Relaxed structures from a DFT study of interstitial Cu in GeO2 (P42/mnm)

They can include metastable forms and reference structures, such as a clean host or a free molecule. Learned potentials proposed many of the starting structures, and made any amorphous part.

A periodic cell (CuGe32O64, charge +1), relaxed in r2SCAN with forces of up to 0.22 eV/Å left:
97
Lattice="0 8.8233 -5.7402 8.8233 0 -5.7402 -8.8233 0 -5.7402" pbc="T T T"
O 0.709 7.821 -15.749
O -1.376 7.479 -14.343
Ge -0.031 8.818 -14.333
O 0.858 3.582 -12.925
O -0.868 5.278 -12.921
Ge -2.206 6.608 -12.913
Ge 2.212 6.627 -12.912
O -3.527 7.974 -12.941
O 0.858 7.968 -12.916
O 5.259 7.954 -12.914
O 1.202 1.508 -11.515
O -1.341 3.064 -11.482
O 3.063 3.083 -11.488
Ge -0.013 4.432 -11.492
Ge 4.418 4.424 -11.479
O -3.074 5.761 -11.481
O 1.345 5.768 -11.484
O 5.751 5.753 -11.477
O -5.629 7.334 -11.508
O -1.356 7.487 -11.483
O 3.066 7.479 -11.481
O 7.418 7.464 -11.49
Ge 8.677 8.806 -11.504
O -3.548 3.547 -10.05
O -0.868 5.279 -10.051
O -0.875 0.857 -10.039
Ge -2.217 2.214 -10.048
Ge 2.187 2.352 -10.026
O 5.268 3.547 -10.046
O 0.844 3.612 -10.037
O -5.259 5.216 -10.038
O 3.543 5.266 -10.044
Ge -6.602 6.477 -10.022
Ge -2.198 6.612 -10.049
Ge 2.206 6.621 -10.05
Ge 6.597 6.609 -10.035
O -3.539 7.968 -10.039
O 0.859 7.963 -10.047
O 5.26 7.965 -10.043
Ge 4.439 0.006 -8.594
O 1.354 1.347 -8.64
O -3.067 1.355 -8.606
O -5.748 3.058 -8.616
O -1.342 3.074 -8.622
O 3.056 3.095 -8.586
O 7.48 3.073 -8.606
Ge -4.395 4.39 -8.601
Ge -0.02 4.437 -8.6
Ge 4.422 4.416 -8.614
Ge 8.809 4.411 -8.614
O -7.468 5.727 -8.584
O -3.072 5.752 -8.621
O 1.333 5.769 -8.614
O 5.751 5.754 -8.606
O -5.768 7.479 -8.638
O -1.348 7.47 -8.607
O 3.059 7.479 -8.609
Ge 0.007 8.818 -8.617
O -0.85 0.874 -7.174
O 3.55 0.857 -7.178
Ge -6.624 2.241 -7.195
Ge -2.184 2.226 -7.188
Ge 2.197 2.198 -7.171
Ge 6.612 2.219 -7.175
O -3.547 3.548 -7.166
O 5.275 3.549 -7.181
O 0.849 3.552 -7.182
O 3.551 5.248 -7.184
O -5.263 5.273 -7.181
O -0.868 5.278 -7.166
Ge -2.231 6.601 -7.187
Ge 2.21 6.588 -7.194
O 0.856 7.97 -7.152
O -5.273 0.854 -7.149
Ge -4.271 0.021 -5.762
Ge 4.42 4.394 -5.751
Ge 0 0 -5.737
Ge 4.408 0.003 -5.737
O 1.342 1.346 -5.741
O 5.764 1.34 -5.743
O -3.009 1.362 -5.75
O -1.342 3.073 -5.737
O 3.063 3.058 -5.745
Ge -0.008 4.403 -5.739
O 1.348 5.744 -5.748
Cu -6.639 0.009 -5.043
O -0.853 0.862 -4.303
O 3.549 0.864 -4.307
O -5.13 0.989 -4.279
Ge -2.189 2.218 -4.295
Ge 2.202 2.205 -4.311
O 0.864 3.56 -4.304
O -0.859 5.28 -4.306
Ge 4.401 0.009 -2.876
O -3.044 1.349 -2.864
O 1.349 1.348 -2.87
O -0.892 0.851 -1.463

A periodic cell (CuGe32O64, charge +3), relaxed in r2SCAN with forces of up to 0.20 eV/Å left:
97
Lattice="0 8.8233 -5.7402 8.8233 0 -5.7402 -8.8233 0 -5.7402" pbc="T T T"
O 0.89 8.003 -15.87
O -1.305 7.465 -14.373
O 1.313 5.765 -14.326
Ge 4.407 8.815 -14.336
O 0.856 3.592 -12.915
O -0.863 5.267 -12.916
Ge -2.16 6.608 -12.916
Ge 2.21 6.628 -12.904
O -3.507 7.973 -12.943
O 0.879 7.986 -12.922
O 5.27 7.958 -12.924
O 1.255 1.477 -11.481
O -1.337 3.049 -11.481
O 3.073 3.081 -11.481
Ge -4.382 4.397 -11.481
Ge -0.019 4.436 -11.48
Ge 4.428 4.439 -11.481
O -3.064 5.785 -11.481
O 1.34 5.774 -11.481
O 5.743 5.761 -11.481
O -5.657 7.354 -11.48
O 7.415 7.423 -11.481
O -1.342 7.501 -11.481
O 3.077 7.472 -11.481
Ge 4.411 8.814 -11.481
Ge 8.525 8.803 -11.481
O 5.287 3.565 -10.053
Ge 2.21 6.628 -10.057
O -0.894 0.86 -10.017
Ge -2.241 2.225 -10.046
Ge 2.215 2.36 -9.994
O -3.537 3.566 -10.046
O 0.856 3.592 -10.046
O -5.257 5.239 -10.045
O -0.863 5.268 -10.045
O 3.547 5.267 -10.035
Ge -6.615 6.472 -9.997
Ge -2.16 6.608 -10.045
Ge 6.587 6.586 -10.025
O -3.507 7.973 -10.019
O 0.879 7.986 -10.039
O 5.27 7.958 -10.038
Ge 0.016 0.018 -8.596
O -3.095 1.368 -8.589
O 1.375 1.361 -8.644
O 5.73 1.368 -8.632
O -5.712 3.067 -8.635
O -1.339 3.067 -8.631
O 3.11 3.068 -8.585
O 7.484 3.067 -8.59
Ge -4.375 4.416 -8.601
Ge -0.024 4.415 -8.602
Ge 4.448 4.417 -8.62
Ge 8.799 4.415 -8.62
O -3.062 5.766 -8.631
O 1.314 5.764 -8.635
O 5.761 5.766 -8.59
O -5.775 7.47 -8.645
O -1.306 7.465 -8.589
O 3.048 7.47 -8.576
Ge 4.407 8.814 -8.625
O 3.544 0.846 -7.182
O -0.847 0.874 -7.183
Ge -2.164 2.246 -7.195
Ge 2.213 2.204 -7.163
Ge 6.582 2.225 -7.175
Ge -6.608 2.36 -7.227
O -3.536 3.565 -7.168
O 0.876 3.565 -7.186
O 5.286 3.566 -7.175
O 3.567 5.24 -7.176
O -5.277 5.266 -7.187
O -0.864 5.267 -7.169
Ge 2.208 6.472 -7.224
Ge -2.236 6.586 -7.196
O -5.29 0.83 -7.092
O 0.888 8.002 -7.092
Cu -6.611 0.005 -5.739
Ge -4.103 0.034 -5.74
Ge 0.013 0.018 -5.741
O 5.763 1.332 -5.74
O -2.992 1.411 -5.741
O 1.346 1.359 -5.74
O -1.319 3.071 -5.741
O 3.085 3.058 -5.741
Ge -0.005 4.393 -5.741
O 1.348 5.75 -5.74
O -5.288 0.831 -4.388
O 3.544 0.846 -4.299
O -0.846 0.874 -4.298
Ge -2.164 2.246 -4.286
Ge 2.213 2.204 -4.318
O 0.877 3.565 -4.294
O -0.864 5.267 -4.312
Ge 0.016 0.017 -2.885
O 1.375 1.361 -2.837
O -0.894 0.86 -1.464

A periodic cell (CuGe32O64, charge +2, atomic moments summing to 1 μB), relaxed in r2SCAN with forces of up to 0.17 eV/Å left:
97
Lattice="0 8.8233 -5.7402 8.8233 0 -5.7402 -8.8233 0 -5.7402" pbc="T T T"
O 0.862 7.982 -15.839
O -1.325 7.46 -14.359
O 1.315 5.766 -14.329
O 0.856 3.608 -12.918
O -0.873 5.269 -12.907
Ge -2.179 6.607 -12.91
Ge 2.205 6.624 -12.902
O -3.512 7.976 -12.934
O 0.87 7.979 -12.913
O 5.261 7.961 -12.918
O 1.222 1.52 -11.475
O -1.339 3.049 -11.474
O 3.071 3.084 -11.474
Ge -4.398 4.396 -11.475
Ge -0.019 4.432 -11.474
Ge 4.418 4.431 -11.474
O -3.077 5.779 -11.474
O 1.335 5.775 -11.474
O 5.735 5.759 -11.474
O -5.638 7.307 -11.475
O 7.406 7.431 -11.474
O -1.349 7.491 -11.474
O 3.071 7.471 -11.474
Ge 4.404 8.816 -11.474
Ge 8.556 8.799 -11.474
O -0.905 0.851 -10.013
Ge -2.237 2.22 -10.039
Ge 2.195 2.337 -10.004
O -3.543 3.558 -10.042
O 0.855 3.607 -10.031
O 5.282 3.56 -10.045
O -5.271 5.22 -10.03
O -0.873 5.269 -10.041
O 3.543 5.264 -10.03
Ge -6.611 6.49 -10.006
Ge -2.18 6.607 -10.038
Ge 2.206 6.624 -10.046
Ge 6.58 6.591 -10.019
O -3.512 7.976 -10.014
O 0.87 7.979 -10.035
O 5.261 7.961 -10.03
Ge 0.009 0.003 -8.596
Ge 4.4 0 -8.596
O -3.091 1.367 -8.59
O 1.358 1.358 -8.633
O 5.733 1.367 -8.618
O -5.73 3.061 -8.621
O -1.342 3.067 -8.621
O 3.093 3.061 -8.588
O 7.482 3.067 -8.587
Ge -4.39 4.404 -8.596
Ge -0.025 4.421 -8.596
Ge 4.433 4.404 -8.612
Ge 8.798 4.422 -8.612
O -3.075 5.759 -8.621
O 1.316 5.766 -8.62
O 5.748 5.76 -8.587
O -5.773 7.468 -8.633
O -1.326 7.46 -8.59
O 3.05 7.468 -8.574
O 3.538 0.848 -7.173
O -0.853 0.865 -7.178
Ge -2.173 2.235 -7.188
Ge 2.202 2.202 -7.162
Ge 6.587 2.22 -7.169
Ge -6.629 2.339 -7.204
O -3.541 3.56 -7.162
O 0.865 3.561 -7.178
O 5.281 3.558 -7.167
O 3.552 5.219 -7.178
O -5.281 5.264 -7.179
O -0.874 5.266 -7.163
Ge 2.212 6.489 -7.202
Ge -2.243 6.591 -7.189
O -5.278 0.846 -7.11
O 0.86 7.98 -7.11
Cu -6.62 0.001 -5.736
Ge -4.15 0.029 -5.734
Ge 0.003 0.01 -5.734
O 5.756 1.335 -5.734
O -2.999 1.395 -5.734
O 1.337 1.355 -5.734
O -1.327 3.067 -5.734
O 3.072 3.052 -5.734
Ge -0.011 4.395 -5.734
O 1.335 5.741 -5.734
O -5.277 0.846 -4.357
O 3.537 0.847 -4.294
O -0.853 0.865 -4.29
Ge -2.173 2.235 -4.28
Ge 2.202 2.202 -4.306
O 0.864 3.562 -4.289
O -0.875 5.266 -4.305
Ge 0.008 0.003 -2.872
Ge 4.399 0 -2.871
O 1.357 1.358 -2.834
O -0.905 0.851 -1.454

A periodic cell (CuGe32O64, charge +1), relaxed in r2SCAN:
97
Lattice="0 8.8233 -5.7402 8.8233 0 -5.7402 -8.8233 0 -5.7402" pbc="T T T"
O 0.835 7.958 -15.782
O -1.36 7.469 -14.351
O 1.322 5.741 -14.344
O 3.007 7.47 -14.334
Ge 4.335 8.821 -14.32
O 0.852 3.539 -12.921
O -0.88 5.225 -12.924
Ge -2.207 6.587 -12.934
Ge 2.191 6.596 -12.91
O -3.568 7.969 -12.873
O 0.895 7.978 -12.947
O 5.25 7.964 -12.915
O -1.175 7.328 -11.554
O 1.331 1.339 -11.481
O -1.358 3.045 -11.48
O 3.05 3.062 -11.478
Ge 0 4.38 -11.494
Ge 4.386 4.419 -11.484
O -3.062 5.746 -11.479
O 1.325 5.752 -11.478
O 5.74 5.759 -11.478
O -5.848 7.464 -11.491
O 3.048 7.471 -11.478
O 7.462 7.471 -11.474
Ge -4.592 8.802 -11.49
Ge 4.398 8.814 -11.468
Ge 8.806 8.818 -11.474
Cu -2.259 8.651 -10.633
O -0.877 0.853 -10.042
Ge -2.219 2.195 -10.043
Ge 2.174 2.215 -10.042
O 0.85 3.542 -10.045
O -3.555 3.556 -10.039
O 5.242 3.593 -10.032
O -0.851 5.198 -10.035
O -5.283 5.27 -10.04
O 3.531 5.27 -10.044
Ge -2.173 6.439 -10.012
Ge -6.653 6.598 -10.032
Ge 2.203 6.605 -10.043
Ge 6.604 6.613 -10.044
O -3.817 7.827 -10.005
O 0.868 7.965 -10.036
O 5.259 7.956 -10.038
Ge -0.018 0.001 -8.614
O -3.076 1.338 -8.602
O 1.324 1.359 -8.601
O -1.35 3.045 -8.603
O -5.769 3.062 -8.605
O 3.051 3.073 -8.609
O 7.457 3.071 -8.589
Ge -4.436 4.397 -8.606
Ge 0.004 4.376 -8.59
Ge 4.38 4.428 -8.594
O -3.071 5.724 -8.583
O 1.327 5.743 -8.614
O 5.731 5.764 -8.606
O -1.348 7.453 -8.611
O 3.053 7.46 -8.598
Ge 4.406 8.808 -8.605
O -5.307 0.856 -7.19
O 3.538 0.869 -7.159
Ge -6.638 2.211 -7.171
Ge -2.222 2.212 -7.179
Ge 2.209 2.221 -7.179
Ge 6.594 2.188 -7.167
O 0.852 3.543 -7.159
O 5.252 3.549 -7.175
O -3.57 3.554 -7.171
O -5.288 5.267 -7.176
O -0.869 5.261 -7.175
O 3.535 5.274 -7.158
Ge -2.219 6.62 -7.161
Ge 2.163 6.591 -7.18
O 0.837 7.95 -7.171
O -0.872 0.838 -7.145
Ge 0.131 0.004 -5.771
O 5.739 1.339 -5.734
O -3.144 1.42 -5.733
O 1.381 1.356 -5.742
O -1.364 3.075 -5.742
O 3.06 3.067 -5.731
Ge -0.014 4.414 -5.733
Ge 4.393 4.399 -5.733
O 1.321 5.74 -5.731
O -5.321 0.875 -4.293
O -0.766 0.94 -4.297
O 3.545 0.85 -4.294
Ge 2.209 2.21 -4.294
Ge -2.24 2.331 -4.286
O 0.84 3.537 -4.302
O -0.886 5.255 -4.3
Ge 0.023 0 -2.851
O -3.078 1.337 -2.895
O 1.35 1.345 -2.862
Ge -0.007 4.404 -2.873
O -0.877 0.845 -1.438

A periodic cell (CuGe32O64, charge +1), relaxed in r2SCAN with forces of up to 0.23 eV/Å left:
97
Lattice="0 8.8233 -5.7402 8.8233 0 -5.7402 -8.8233 0 -5.7402" pbc="T T T"
O 0.848 7.971 -15.789
O 1.318 5.766 -14.357
O -1.36 7.488 -14.355
O 3.044 7.483 -14.35
Ge 0.002 8.818 -14.34
O 0.826 3.571 -12.917
O -0.889 5.285 -12.911
Ge -2.211 6.632 -12.922
Ge 2.167 6.62 -12.923
O -3.567 7.958 -12.897
O 0.846 7.971 -12.91
O 5.262 7.973 -12.933
O -1.344 3.066 -11.503
O 3.05 3.071 -11.484
Ge -0.015 4.43 -11.482
Ge 4.398 4.417 -11.48
Ge -4.428 4.496 -11.505
O -3.086 5.807 -11.494
O 1.312 5.766 -11.483
O 5.743 5.769 -11.491
O 3.048 7.434 -11.498
O -5.785 7.487 -11.492
O -1.357 7.489 -11.483
O 7.467 7.487 -11.481
Ge 4.386 8.751 -11.508
O -0.822 0.847 -10.054
Ge -2.057 2.186 -10.06
Ge 2.186 2.215 -10.05
O 0.83 3.552 -10.051
O -5.297 5.308 -10.053
O 3.53 5.268 -10.05
Ge -2.219 6.645 -10.053
Ge 2.176 6.609 -10.053
O 5.261 7.948 -10.051
O -3.574 7.985 -10.052
O 5.257 3.565 -10.049
O -3.45 3.743 -10.05
O -0.893 5.272 -10.049
Ge -6.648 6.642 -10.049
Ge 6.607 6.614 -10.049
O 0.85 7.984 -10.05
Cu -4.471 2.184 -9.804
Ge 4.386 0.013 -8.619
O -3.014 1.286 -8.609
O 1.334 1.353 -8.613
O 5.731 1.358 -8.618
O -1.346 3.064 -8.605
O 3.05 3.072 -8.619
O 7.445 3.076 -8.608
O -5.854 3.167 -8.595
Ge -0.012 4.428 -8.617
Ge 4.394 4.418 -8.618
Ge 8.776 4.437 -8.6
Ge -4.427 4.543 -8.586
O -3.084 5.824 -8.604
O 1.312 5.763 -8.619
O 5.736 5.771 -8.608
O 3.044 7.419 -8.599
O -1.357 7.491 -8.619
Ge 4.38 8.704 -8.587
O -5.281 0.867 -7.209
O -0.874 0.861 -7.179
O 3.537 0.865 -7.163
Ge -6.644 2.226 -7.169
Ge -2.223 2.21 -7.17
Ge 2.189 2.223 -7.192
Ge 6.587 2.206 -7.186
O -3.584 3.565 -7.206
O 0.834 3.573 -7.178
O 5.242 3.563 -7.164
O -5.296 5.3 -7.156
O -0.89 5.286 -7.193
O 3.52 5.28 -7.189
Ge -2.209 6.644 -7.174
Ge 2.165 6.607 -7.171
O 0.848 7.971 -7.193
O -7.486 1.35 -5.75
O 1.296 1.372 -5.765
Ge -0.051 4.442 -5.761
Ge 0.006 8.816 -5.76
Ge -4.442 0.018 -5.741
Ge -0.029 0.002 -5.743
O 5.76 1.332 -5.732
O -3.092 1.361 -5.744
O -1.379 3.081 -5.749
O 3.013 3.108 -5.744
O 1.313 5.767 -5.739
O 3.374 0.631 -4.319
O -5.299 0.868 -4.31
O -0.874 0.879 -4.311
Ge -2.229 2.217 -4.309
Ge 2.007 2.256 -4.324
O 0.775 3.589 -4.314
O -0.893 5.285 -4.308
Ge -0.029 0.005 -2.878
O 1.304 1.376 -2.866
O -0.878 0.859 -1.438

A periodic cell (CuGe32O64, charge +1), relaxed in r2SCAN with forces of up to 0.16 eV/Å left:
97
Lattice="0 8.8233 -5.7402 8.8233 0 -5.7402 -8.8233 0 -5.7402" pbc="T T T"
O 0.819 7.92 -15.787
O -1.343 7.469 -14.351
O 1.34 5.759 -14.335
Ge 0.009 8.819 -14.343
O 0.87 3.615 -12.929
O -0.867 5.276 -12.913
Ge -2.191 6.614 -12.914
Ge 2.217 6.627 -12.912
O -3.516 7.984 -12.93
O 0.873 7.975 -12.914
O 5.268 7.968 -12.921
O 1.206 1.567 -11.48
O -1.327 3.059 -11.481
O 3.082 3.092 -11.481
Ge -0.001 4.433 -11.481
Ge 4.426 4.429 -11.481
O -3.073 5.774 -11.481
O 1.349 5.778 -11.481
O 5.749 5.762 -11.48
O -5.604 7.265 -11.481
O -1.345 7.488 -11.481
O 3.08 7.475 -11.481
O 7.422 7.451 -11.481
Ge 8.647 8.793 -11.481
O -0.883 0.849 -10.031
Ge -2.209 2.219 -10.048
Ge 2.205 2.312 -10.02
O -3.533 3.557 -10.049
O 0.87 3.614 -10.033
O 5.29 3.559 -10.049
O -5.271 5.218 -10.032
O -0.867 5.276 -10.049
O 3.558 5.271 -10.04
Ge -6.605 6.521 -10.022
Ge -2.191 6.613 -10.048
Ge 2.217 6.627 -10.049
Ge 6.595 6.604 -10.029
O -3.517 7.984 -10.031
O 0.873 7.975 -10.048
O 5.268 7.967 -10.04
Ge -4.409 0.013 -8.618
Ge 4.414 0.013 -8.603
O -3.057 1.363 -8.611
O 1.359 1.356 -8.633
O 5.767 1.363 -8.61
O -5.74 3.074 -8.628
O -1.329 3.071 -8.622
O 3.083 3.074 -8.593
O 7.494 3.071 -8.599
Ge -4.389 4.403 -8.606
Ge -0.011 4.428 -8.606
Ge 4.434 4.404 -8.616
Ge 8.813 4.428 -8.616
O -3.072 5.761 -8.622
O 1.34 5.759 -8.627
O 5.751 5.761 -8.599
O -5.759 7.476 -8.633
O -1.344 7.469 -8.611
O 3.064 7.476 -8.588
Ge 0.009 8.819 -8.618
O -5.218 0.914 -7.175
O -0.846 0.865 -7.182
O 3.55 0.857 -7.174
Ge -2.173 2.228 -7.192
Ge 2.206 2.205 -7.172
Ge 6.614 2.219 -7.172
Ge -6.618 2.311 -7.201
O -3.534 3.559 -7.172
O 0.866 3.561 -7.181
O 5.29 3.557 -7.172
O 3.553 5.218 -7.189
O -5.266 5.271 -7.182
O -0.867 5.273 -7.173
Ge 2.218 6.522 -7.199
Ge -2.228 6.604 -7.192
O 0.819 7.92 -7.174
Cu -6.608 0.005 -5.738
Ge -4.223 0.04 -5.741
Ge 0.008 0.005 -5.741
Ge 4.414 0.003 -5.74
O 5.767 1.344 -5.74
O -2.999 1.381 -5.741
O 1.342 1.357 -5.74
O -1.326 3.071 -5.741
O 3.073 3.054 -5.741
Ge -0.003 4.404 -5.741
Ge 4.423 4.4 -5.74
O 1.34 5.74 -5.74
O -5.217 0.915 -4.305
O -0.846 0.864 -4.3
O 3.55 0.857 -4.307
Ge -2.172 2.228 -4.29
Ge 2.206 2.205 -4.309
O 0.865 3.561 -4.3
O -0.867 5.273 -4.308
O 1.358 1.356 -2.848
O -0.883 0.848 -1.45

A periodic cell (CuGe78O156, charge +1), relaxed in r2SCAN:
235
Lattice="0 13.235 2.8701 -13.235 0 2.8701 8.8233 4.4117 11.4803" pbc="T T T"
O -5.262 0.864 1.43
O -0.879 0.857 1.437
Ge -2.223 2.227 1.432
O -0.876 5.284 1.433
O 1.351 1.351 2.84
O -7.42 1.367 2.861
O -3.064 1.353 2.867
O -5.746 3.08 2.869
O -1.349 3.069 2.865
Ge -8.803 4.429 2.87
Ge -4.408 4.423 2.869
Ge -0.024 4.44 2.882
O -7.465 5.761 2.869
O -3.067 5.762 2.867
O 1.341 5.767 2.875
O -1.358 7.473 2.871
Ge -0.02 8.806 2.871
O -3.078 10.154 2.871
O -9.539 0.976 4.331
Ge -6.589 2.228 4.315
Ge -2.212 2.214 4.304
Ge 2.197 2.202 4.31
Ge -11.052 2.361 4.328
O -12.397 3.613 4.312
O -7.959 3.553 4.308
O -3.55 3.559 4.303
O 0.849 3.552 4.298
O -9.681 5.267 4.306
O -5.263 5.272 4.308
O -0.868 5.277 4.314
Ge -11.032 6.619 4.305
Ge -6.603 6.613 4.305
Ge -2.217 6.617 4.306
Ge 2.209 6.615 4.308
O -7.951 7.95 4.297
O -3.556 7.959 4.304
O 0.857 7.966 4.307
O -9.68 9.643 4.297
O -5.268 9.669 4.308
O -0.864 9.68 4.31
Ge -6.599 11.008 4.3
Ge -2.235 11.006 4.318
O 0.706 12.24 4.345
O -3.561 12.371 4.306
O -5.745 3.075 5.748
O -1.348 3.064 5.739
O 3.061 3.061 5.736
Ge -8.803 4.43 5.745
Ge -4.401 4.415 5.743
Ge 0 4.408 5.742
O -7.463 5.759 5.741
O -3.064 5.758 5.743
O 1.346 5.756 5.738
O -10.165 7.469 5.739
O -5.753 7.469 5.743
O -1.357 7.47 5.741
O 3.067 7.469 5.745
Ge -8.799 8.793 5.73
Ge -4.412 8.806 5.744
Ge -0.02 8.802 5.747
O -11.888 10.147 5.737
O -7.475 10.164 5.737
O -3.077 10.156 5.75
O -10.049 11.741 5.711
O -5.762 11.886 5.739
Ge -4.41 13.238 5.74
Ge -8.67 13.257 5.716
O -10.176 3.103 5.764
O 1.354 10.127 5.766
O -1.388 11.887 5.751
Ge -0.042 13.226 5.759
Cu -11.052 13.241 6.44
Ge -6.605 2.21 7.182
O -7.96 3.553 7.175
O -3.547 3.552 7.178
O 0.858 3.551 7.174
O 5.27 3.55 7.176
O -9.671 5.277 7.178
O -5.262 5.267 7.179
O -0.857 5.267 7.176
O 3.551 5.266 7.174
Ge -6.604 6.607 7.182
Ge -2.205 6.611 7.18
Ge 2.203 6.612 7.175
O -7.947 7.949 7.176
O -3.551 7.955 7.18
O 0.848 7.952 7.178
O -9.662 9.624 7.182
O -5.266 9.669 7.177
O -0.863 9.679 7.176
O 3.56 9.684 7.165
Ge -11.009 10.875 7.2
Ge -6.599 11.008 7.175
Ge -2.218 11.022 7.184
Ge 2.21 11.033 7.179
O -7.943 12.375 7.177
O -3.561 12.374 7.177
O 0.856 12.379 7.171
O -5.264 14.1 7.175
O -0.861 14.1 7.178
O -5.754 3.065 8.615
O -1.344 3.061 8.609
O 3.06 3.063 8.61
Ge -8.821 4.409 8.611
Ge -4.405 4.407 8.612
Ge 0.001 4.408 8.609
Ge 4.407 4.41 8.608
O -7.47 5.753 8.614
O -3.062 5.754 8.614
O 1.347 5.755 8.61
O 5.751 5.762 8.609
O -5.754 7.47 8.617
O -1.349 7.473 8.613
O 3.062 7.476 8.607
Ge -8.8 8.793 8.621
Ge -4.407 8.814 8.613
Ge -0.001 8.822 8.611
Ge 4.405 8.829 8.607
O -7.477 10.166 8.606
O -3.067 10.167 8.616
O 1.348 10.173 8.605
O -10.178 11.884 8.581
O -5.759 11.886 8.608
O -1.349 11.887 8.609
O 3.062 11.893 8.606
Ge -8.785 13.241 8.625
Ge -4.41 13.236 8.612
Ge -0.003 13.231 8.614
Ge 4.408 13.242 8.611
O -7.441 14.583 8.618
O -3.063 14.584 8.607
O 1.344 14.58 8.608
O -3.546 3.548 10.048
O 0.856 3.553 10.048
O -5.263 5.263 10.05
O -0.86 5.269 10.046
O 3.551 5.27 10.046
Ge -6.61 6.608 10.049
Ge -2.208 6.616 10.042
Ge 2.203 6.617 10.04
Ge 6.597 6.636 10.039
O -3.552 7.962 10.049
O 0.859 7.967 10.045
O 5.264 7.976 10.042
O -5.272 9.68 10.04
O -0.856 9.683 10.045
O 3.549 9.689 10.039
Ge -6.614 11.025 10.042
Ge -2.204 11.031 10.047
Ge 2.202 11.031 10.042
O -7.966 12.372 10.047
O -3.552 12.377 10.044
O 0.857 12.376 10.044
O 5.262 12.38 10.041
O -9.683 14.092 10.037
O -5.263 14.096 10.048
O -0.858 14.092 10.044
O 3.547 14.094 10.042
Ge -2.204 15.439 10.043
Ge 2.203 15.442 10.046
O -7.957 7.958 10.055
Ge -4.406 4.401 11.475
Ge -0.004 4.417 11.473
Ge 4.408 4.408 11.477
O -3.06 5.758 11.487
O 1.347 5.767 11.484
O 5.761 5.759 11.478
O -5.757 7.477 11.482
O -1.339 7.477 11.475
O 3.072 7.485 11.467
O 7.475 7.481 11.475
Ge -4.416 8.835 11.473
Ge 0.008 8.831 11.479
Ge 4.41 8.839 11.474
O -7.48 10.174 11.474
O -3.065 10.177 11.477
O 1.351 10.171 11.479
O 5.754 10.178 11.473
O -5.762 11.891 11.474
O -1.346 11.889 11.481
O 3.061 11.888 11.475
Ge -4.409 13.235 11.48
Ge -0.001 13.235 11.479
Ge 4.399 13.232 11.477
O -7.476 14.584 11.479
O -3.061 14.582 11.481
O 1.345 14.582 11.479
O 5.75 14.574 11.47
O -5.309 5.261 12.89
O -0.855 5.264 12.943
Ge 2.234 6.641 12.9
Ge -2.211 6.661 12.895
O -3.552 8.005 12.906
O 0.863 7.966 12.917
O 5.266 7.976 12.909
O -5.284 9.696 12.905
O -0.855 9.682 12.915
O 3.553 9.688 12.912
Ge -6.628 11.04 12.907
Ge -2.207 11.03 12.914
Ge 2.209 11.031 12.911
Ge 6.605 11.037 12.909
O -3.555 12.377 12.916
O 0.861 12.373 12.911
O 5.264 12.377 12.91
O -5.271 14.092 12.914
O -0.856 14.091 12.917
O 3.548 14.09 12.913
O 7.96 14.093 12.918
Ge -6.617 15.441 12.914
Ge -2.199 15.437 12.91
Ge 2.203 15.439 12.914
Ge 6.588 15.417 12.902
O 5.263 16.783 12.911
O -3.195 5.922 14.315
O -1.345 7.498 14.348
Ge -4.436 8.853 14.338
O -3.07 10.177 14.349
O -5.767 11.892 14.346
O -1.345 11.88 14.348
O 3.068 11.884 14.347
Ge -4.42 13.23 14.348
Ge 0.006 13.222 14.343
Ge 4.405 13.226 14.348
O -3.069 14.578 14.346
O 3.071 16.289 14.348
O 7.418 16.277 14.343
Ge 8.667 17.622 14.326
O 1.348 14.576 14.351
O -5.758 16.288 14.356
O -1.348 16.296 14.356
O -3.559 12.376 15.786
Ge -2.198 15.397 15.767
O -3.558 16.789 15.812
O 0.897 16.793 15.761
